Simulation summary

According to r2SCAN, Sr2ScNbO6 in R-3 has a min. optical phonon freq. at Γ (imag. as negative) of -31.52 cm^-1.

At the r2SCAN level, NiCuIn in F-43m shows an E_f of 0.1 eV atom⁻¹.

According to r2SCAN, GaGeKS3Se in P1, triclinic has a mean atomic volume of 27 A^3/atom.

At the PBEsol level, K2PdSe2 in Immm, orthorhombic (remark: doubtful) shows a total (electronic + ionic) dielectric constant of 11.

At the HISS level, CoCu2SiSe4 in I-42m (remark: not the ground state) shows a calculated band gap of 2.1 eV.

According to SevenNet-l3i5 (machine-learned potential), OTiZr3 in Pm-3m, cubic has a polycrystalline shear modulus in the Voigt-Reuss-Hill approximation of 28.92 GPa, a VRH-averaged elastic modulus E of 81.08 GPa, an elastic tensor component C11 of 170.5 GPa, an elastic tensor component C12 of 121.5 GPa, an elastic tensor component C44 of 32.31 GPa and a Poisson's ratio (Hill) of 0.402.

At the PET-OMAD-S (machine-learned potential) level, V5Mo in P-3m1 (-1.2% biaxial strain in the (0001) plane) shows a min. optical phonon freq. at Γ (imag. as negative) of 155.0 cm^-1.

At the PET-OMat-S (machine-learned potential) level, C4Nb3Zr in Pmmm, orthorhombic shows a mean atomic volume of 12 A^3/atom.

According to r2SCAN, Cs2F6RbW in Fm-3m, cubic has a min. optical phonon freq. at Γ (imag. as negative) of -85.59 cm^-1.

At the LC-ωPBE level, chromium(III) sulfide (Cr2S3) in R-3c, rhombohedral shows a mean atomic volume of 17 A^3/atom.

According to HSE06, La2O in P6_3mc, hexagonal has a polycrystalline shear modulus in the Voigt-Reuss-Hill approximation of 15.62 GPa, a VRH-averaged elastic modulus E of 42.64 GPa, an elastic tensor component C11 of 95.07 GPa, an elastic tensor component C12 of 41.06 GPa, an elastic tensor component C13 of 28.79 GPa and an elastic tensor component C33 of 86.99 GPa.

According to PBEsol, CrFeV2 in C2, monoclinic has a mean atomic volume of 12 A^3/atom.

According to rev-vdW-DF2, Ag2HgSSiTe3 in Cm, monoclinic has a calculated smallest direct gap of 0.384 eV.

At the WC level, Ga4SSeTe4 in P1, triclinic (remark: doubtful: it includes the strain energy of another functional's geometry) shows a ΔE_mix vs. Cc Ga2SeTe2 and Cc Ga2STe2 of 0.554 meV atom⁻¹.

At the PBEsol level, IrMgRhSc in F-43m, cubic shows a mean atomic volume of 15 A^3/atom.

At the PBEsol level, AlAs2Ga4P3 in R3m, rhombohedral (+3% biaxial strain in the (10-10) plane) (remark: doubtful) shows a total (electronic + ionic) dielectric constant of 14.

At the HSE06 level, Ti2MoPt in Fm-3m (remark: without LO-TO splitting) shows a highest-frequency Γ mode without LO–TO splitting of 275 cm^-1.

According to EAM (force field), Ta2PtAl3 in R-3m (remark: doubtful: it relaxed to a cell whose proportions differ from the given one's by over 8%; without LO-TO splitting) has a highest-frequency Γ mode without LO–TO splitting of 432 cm^-1.

According to PBEsol+DMFT, Ir3V in Pmmn, orthorhombic has a largest long-lived d-shell local moment in the paramagnetic state of 0.112 μB, a maximum instantaneous local moment of a d shell of 1.823 μB and a quasiparticle mass enhancement of 1.060.

According to PBEsol, AlInLa2O6 in P2_1/c, monoclinic has an E_f of -3.0 eV atom⁻¹.

According to r2SCAN, Ca2LaNbO6 in I4/m, tetragonal has an ω_max(Γ) of the simulation cell of 807.4 cm^-1.

According to r2SCAN, Au3CuAg2 in C2/m (-1.5% uniaxial strain along [010]) has a DOS within ~0.2 eV of EF of 0.247 states/eV per atom, an E_strained − E_unstrained of 0.124 meV atom⁻¹ and a σ (uniaxial, tension positive) of -0.163 GPa.

At the r2SCAN level, PtSSi in Pca2_1, orthorhombic shows a min. optical phonon freq. at Γ (imag. as negative) of 119.2 cm^-1, an average ε∞ of 13.57 and an orientationally averaged refractive index in the long-wavelength limit of 3.683.

At the PBEsol level, Si5Sn in I-4m2, tetragonal (+2.4% uniaxial strain along [110]) shows a mean atomic volume of 22 A^3/atom.

According to PET-OMAD-S (machine-learned potential), AlCTi2Y in P4/mmm, tetragonal has a bulk modulus B0 of 115 GPa.

In experiments on unstrained ZnO (P63mc), the highest zone-centre phonon is 551.7 cm⁻¹ (single crystal, 10 K, inelastic neutron scattering). At the PBEsol level, rock-salt ZnO in Fm-3m (+1.5% uniaxial strain along [001]) (remark: without LO-TO splitting) shows a highest-frequency Γ mode without LO–TO splitting of 256 cm^-1.

According to PBEsol, LaPdSi in I41md has a DOS within ~0.2 eV of EF of 0.620 states/eV per atom, a polycrystalline shear modulus in the Voigt-Reuss-Hill approximation of 32.12 GPa, a VRH-averaged elastic modulus E of 87.29 GPa, an elastic tensor component C11 of 145.4 GPa, an elastic tensor component C12 of 70.99 GPa and an elastic tensor component C13 of 83.40 GPa.

According to r2SCAN+D3(BJ), HfZr3F8 in R3m has a mh* (harmonic average over directions) of 1.005 m0.

At the MACE-MPA-0 (machine-learned potential) level, As3Ga7P3Sb in R3m, rhombohedral shows a bulk modulus B0 of 68 GPa.

According to optB88-vdW+U, CdMnSe2 in Pmm2, orthorhombic (remark: not the ground state) has a maximum site-projected spin moment of 4.609 μB.

At the HSE06 level, TaZr3C2N2 in Cmmm shows a calculated band gap of 0.0 eV.

According to HISS, AuCuPd2V6 in Amm2, orthorhombic has a mean atomic volume of 14 A^3/atom.